DFT results

[PBEsol] MgGeO3 [C2/m]: calculated min. direct gap = 2.863 eV [experiment: MgGeO3 (Pbca): optical gap = 5.68 eV (polycrystal, 295 K, diffuse reflectance)]